Computed values

mercury copper oxide (HgCu3O2) (space group P2) | HSE | computed electronic band gap 0.3 eV
manganese iron boride (Mn3FeB4) (space group Pm) | BEEF-vdW | net magnetic moment μ 0.9 μB/atom
MgF2 (space group Fd-3m) | GGA-PBEsol | mean atomic volume 27 Å3/atom; vs lab value: MgF2 (P42/mnm): volume 10.88 Å³/atom (diffraction)
ordered K0.5Li0.5BeAs (space group P-3m1) | PBEsol on HSE06 bands + SOC | isotropically averaged electron mobility μe at 300 K 37.73 cm2/V·s | μe in the basal plane at 300 K 42.67 cm2/V·s | μe along c at 300 K 27.86 cm2/V·s | hole mobility at 300 K averaged over x, y and z 76.42 cm2/V·s | basal-plane μp at 300 K 112.3 cm2/V·s | c-axis hole mobility at 300 K 4.661 cm2/V·s
AgCNS (space group R3m), +1.5% uniaxial strain parallel to [1-100] | r²SCAN | mean atomic volume 23 Å3/atom; vs lab value: unstrained AgCNS (C2/c): volume 17.71 Å³/atom (diffraction)
Ca-Ni-Zn compound CaNiZn4 (space group P-6m2) | SevenNet-0 (machine-learned potential) (remark: without LO-TO splitting) | highest Γ-point phonon frequency 232 cm⁻¹
ordered GaP0.25As0.5Sb0.25 (space group I-4), uniaxial strain ∥ [110]: -3%, transverse dimensions constant | LC-ωPBE (remark: without LO-TO splitting) | highest Γ-point phonon frequency 399 cm⁻¹
cubic CaGeO3 perovskite (space group Pm-3m) | LDA (remark: without LO-TO splitting) | highest Γ-point phonon frequency 727 cm⁻¹